Calculated properties

[DFT (r2SCAN)] Fe₇Co₄Ga (C2/m, No. 12): largest site-resolved magnetic moment = 2.98 μB, magnetization = 2.17 T, Fermi-level spin polarization magnitude = 1 %, ferromagnetic stabilization energy relative to the lowest competing magnetic order = 159 meV per magnetic atom
[DFT (r2SCAN)] Gd₈MnAl₇O₂₄ (P1̄, No. 2) (remark: the magnetic order is undecided): largest site-resolved magnetic moment = 6.87 μB, magnetization = 0.66 T, ferromagnetic stabilization energy relative to the lowest competing magnetic order = -4 meV per magnetic atom
[DFT (r2SCAN)] Cu2Sb-type MnAlGe: largest site-resolved magnetic moment = 2.56 μB, magnetization = 0.62 T, Fermi-level spin polarization magnitude = 45 %, ferromagnetic stabilization energy relative to the lowest competing magnetic order = 24 meV per magnetic atom; vs measured: ordered moment = 1.7 μB (Cu2Sb type, for Mn, M(I) site), saturation magnetisation = 0.36 T
[DFT (r2SCAN)] Cu2MnTe2 (F-43m): largest site-resolved magnetic moment = 4.25 μB, magnetization = 0.00 T, ferromagnetic stabilization energy relative to the lowest competing magnetic order = -41 meV per magnetic atom
[DFT (r2SCAN)] Pt₇Sn₈ReS₈ (P1, No. 1): largest site-resolved magnetic moment = 1.30 μB, magnetization = 0.00 T, ferromagnetic stabilization energy relative to the lowest competing magnetic order = -46 meV per magnetic atom
[r2SCAN+U] Li₃CrV₂O₆ (C2/m, No. 12): largest site-resolved magnetic moment = 2.41 μB, magnetization = 0.00 T, ferromagnetic stabilization energy relative to the lowest competing magnetic order = -56 meV per magnetic atom
[r2SCAN+U+rVV10] ZnNi₉O₁₀ (P1̄, No. 2): largest site-resolved magnetic moment = 1.67 μB, magnetization = 0.13 T, ferromagnetic stabilization energy relative to the lowest competing magnetic order = -99 meV per magnetic atom
[DFT (r2SCAN)] tau-MnAl (P4/mmm): largest site-resolved magnetic moment = 3.17 μB, magnetization = 0.00 T, Fermi-level spin polarization magnitude = 0.00 %, ferromagnetic stabilization energy relative to the lowest competing magnetic order = -47 meV per magnetic atom; vs measured: MnAl (L1_0, P4/mmm): saturation magnetisation = 0.704 T (298 K); MnAl (τ, P4/mmm): ordered moment = 1.94 μB (for Mn)
[r2SCANh] Zr₃Al₂N (P4₁32, No. 213) (remark: the magnetic order is undecided): largest site-resolved magnetic moment = 0.08 μB, magnetization = 0.07 T
[r2SCAN+U] Zn2FeAlTi2(PO4)6 (R3) (remark: the magnetic order is undecided): largest site-resolved magnetic moment = 4.02 μB, magnetization = 0.14 T, ferromagnetic stabilization energy relative to the lowest competing magnetic order = 0.0 meV per magnetic atom
[DFT (r2SCAN)] Sm₂CoC (Immm, No. 71) (remark: 4f moments left out): largest site-resolved magnetic moment = 1.11 μB, magnetization = 0.00 T, Fermi-level spin polarization magnitude = 0.00 %, ferromagnetic stabilization energy relative to the lowest competing magnetic order = -48 meV per magnetic atom
[HSEsol] Sr₂₄Hf₃ReO₃₂ (Pm3̄m, No. 221) (remark: the magnetic order is undecided): largest site-resolved magnetic moment = 1.53 μB, magnetization = 0.03 T
[r2SCAN+rVV10] trirutile-type NiTa₂O₆: largest site-resolved magnetic moment = 1.65 μB, magnetization = 0.00 T, ferromagnetic stabilization energy relative to the lowest competing magnetic order = -7 meV per magnetic atom; vs measured: ordered moment = 1.93 μB (tri-rutile, for Ni, 2 K, neutron powder diffraction)
[DFT (r2SCAN)] Ho₂CuSi₄O₁₂ (P1̄, No. 2) (remark: 4f moments left out; the magnetic order is undecided): largest site-resolved magnetic moment = 0.72 μB, magnetization = 0.05 T, ferromagnetic stabilization energy relative to the lowest competing magnetic order = 0.0 meV per magnetic atom
[hybrid DFT (HSE06)] Zr₈Ge₇MoO₃₂ (I4̄, No. 82) (remark: the magnetic order is undecided): largest site-resolved magnetic moment = 0.98 μB, magnetization = 0.05 T
[DFT (r2SCAN)] FeCo3 (Fm-3m): largest site-resolved magnetic moment = 2.94 μB, magnetization = 2.24 T, Fermi-level spin polarization magnitude = 71 %, ferromagnetic stabilization energy relative to the lowest competing magnetic order = 290 meV per magnetic atom
[DFT (r2SCAN)] Sr₇Al₁₂ReO₂₄Se₂ (Cm, No. 8): largest site-resolved magnetic moment = 1.54 μB, magnetization = 0.04 T
[r2SCAN+U] LiUO3 (R3c): largest site-resolved magnetic moment = 0.93 μB, magnetization = 0.00 T, ferromagnetic stabilization energy relative to the lowest competing magnetic order = -7 meV per magnetic atom
[DFT (r2SCAN)] Mn₅Fe (P3̄m1, No. 164): largest site-resolved magnetic moment = 3.81 μB, magnetization = 0.32 T, Fermi-level spin polarization magnitude = 20 %, ferromagnetic stabilization energy relative to the lowest competing magnetic order = -174 meV per magnetic atom
[DFT (r2SCAN)] Sr₇MgMn₄Sb₄O₂₄ (P1, No. 1): largest site-resolved magnetic moment = 3.26 μB, magnetization = 0.38 T, ferromagnetic stabilization energy relative to the lowest competing magnetic order = 4 meV per magnetic atom
[DFT (r2SCAN)] Ag₂₄Mg₇VF₄₈ (P1̄, No. 2): largest site-resolved magnetic moment = 0.79 μB, magnetization = 0.08 T
[DFT (r2SCAN)] Y-124 (Ba₂YCu₄O₈): largest site-resolved magnetic moment = 0.47 μB, magnetization = 0.00 T, Fermi-level spin polarization magnitude = 0.00 %
[r2SCAN+rVV10] La₅Au₂As (Pbam, No. 55): largest site-resolved magnetic moment = 0.13 μB, magnetization = 0.00 T, Fermi-level spin polarization magnitude = 0.00 %
[DFT (r2SCAN)] GdSn3 (Pm-3m): largest site-resolved magnetic moment = 7.13 μB, magnetization = 0.00 T, Fermi-level spin polarization magnitude = 0.00 %, ferromagnetic stabilization energy relative to the lowest competing magnetic order = -27 meV per magnetic atom